lead diselenide (PbSe2) (I4/mcm, no. 140), pressurized to 1.5 GPa
functional: SOGGA
lowest optical phonon frequency at Γ (imaginary shown as negative): -52.80 cm-1

Hf3ZrN2S2 (P3m1)
functional: HISS
calculated band gap Eg: 0.00 eV

Au3In (I4/mmm, no. 139)
functional: PBEsol
cell volume per atom: 17.9 Å³ per atom
experiment: Au3In (Pmmn): volume = 17.98 Å³/atom (diffraction)

Sc6Bi2SbS3 (C2/m)
functional: rMS-RPBEl
cell volume per atom: 22.0 Å³ per atom

RbCN (Pmmn, no. 59)
functional: PBEsol
calculated band gap Eg: 5.01 eV

In6NP4As (R3, no. 146), (0001) biaxial strain, ε = +1%
functional: GFN1-xTB (tight binding)
cell volume per atom: 25.3 Å³ per atom

Sc2SiGe (Amm2)
functional: PET-OMAD-S (machine-learned potential)
lowest optical phonon frequency at Γ (imaginary shown as negative): 146.4 cm-1

MgScPtCu (F-43m, no. 216)
functional: r2SCAN
unit cell dimension a: 6.394 Å
crystal density: 8.330 g/cc
average distance from each atom to its closest neighbor: 2.769 Å

Zr2Ag3 (P4/nmm, no. 129)
functional: MACE-MPA-0 (machine-learned potential)
cell volume per atom: 19.6 Å³ per atom

Sr2PI (P-3m1, no. 164)
functional: r2SCAN
calculated minimum direct energy gap: 1.832 eV

CaNi2As2 (P-3m1, no. 164)
functional: HSE06
D(E) averaged from about 0.2 eV below to about 0.2 eV above EF: 0.449 states/eV per atom

dizirconium carbide (Zr2C) (C2/m, no. 12)
functional: HISS
calculated band gap Eg: 0.00 eV

ordered Cd0.5Mg0.5S0.75Se0.25 (Pmm2, no. 25)
functional: PBEsol
B0: 57 GPa

Zr2TiNbGe2 (P-4m2, no. 115)
functional: PBEsol
cell volume per atom: 17.9 Å³ per atom

ordered Mg0.5Cd0.5SiP2 (I-4, no. 82)
functional: r2SCAN
cell volume per atom: 21.0 Å³ per atom

Ti2CrN (P-3m1, no. 164), at the lattice parameters of Hf2CrN
functional: PET-OMat-S (machine-learned potential)
largest normal-mode wavenumber at the simulation cell's Brillouin-zone center: 564.1 cm-1

Cu2InFeSe4 (I-42m, no. 121)
functional: r2SCAN
total magnetic moment per atom: 0.58 μB/atom

Mg2YNbO6 (R3, no. 146)
functional: PBEsol
elastic modulus C33: 214.2 GPa
elastic modulus C44: 73.00 GPa
Poisson's ratio (Hill): 0.280
vL (polycrystal): 7.138 km s⁻¹
isotropic aggregate VS: 3.948 km s⁻¹
θD from the mean sound velocity: 579.5 K

K3AlP2 (Ibam, no. 72), +2.4% (001) biaxial strain, out-of-plane dimension fixed
functional: r2SCAN
calculated minimum direct energy gap: 1.078 eV

Ti3Pt (Pm-3n, no. 223), pressurized to 4.5 GPa
functional: r2SCAN+SOC
cell volume per atom: 15.4 Å³ per atom
experiment: Ti3Pt (Pm-3n) at ambient pressure: volume = 15.91 Å³/atom (diffraction)

ordered Mg0.8Hg0.2Se0.2Te0.8 (Imm2, no. 44)
functional: HSE06
calculated band gap Eg: 2.18 eV

potassium lanthanum sulfide (KLaS2) (P6_3/mmc, no. 194)
functional: r2SCAN
cell volume per atom: 29.3 Å³ per atom
experiment: KLaS2 (R-3m): volume = 28.79 Å³/atom (300 K, diffraction)

MgGe2Zn4O7 (R3m, no. 160)
functional: PBEsol
calculated band gap Eg: 0.45 eV

ordered InP0.75Sb0.25 (Amm2, no. 38)
functional: optPBE-vdW
cell volume per atom: 29.2 Å³ per atom

Sr2CaO3 (P-3m1, no. 164), (0001) biaxial strain, ε = +0.5%
functional: PET-OMat-S (machine-learned potential)
cell volume per atom: 16.6 Å³ per atom

HfSnSe4 (P-1, no. 2)
functional: HSE06+D3(BJ)
D(E) averaged from about 0.4 eV below to about 0.4 eV above EF: 0.085 states/eV per atom

Zn2ScGa3O8 (R-3m, no. 166), at the lattice parameters of Zn2AlGa3O8
functional: G0W0+BSE
n_BSE(589 nm): 1.945

ordered ScRhTe0.5S0.5 (P-4m2, no. 115)
functional: HSE06
calculated band gap Eg: 0.42 eV

Y4Pt3Pd (P4/mmm)
functional: HISS
cell volume per atom: 21.2 Å³ per atom

ZrSn3S7Se (P3m1)
functional: HSE06+D3(BJ)
lowest optical phonon frequency at Γ (imaginary shown as negative): 22.37 cm-1

ordered K0.5Li0.5CuBr2 (I222, no. 23)
functional: HSE06
calculated minimum direct energy gap: 4.309 eV

MgMo4AlC2 (P-6m2, no. 187)
functional: HSE06
calculated band gap Eg: 0.00 eV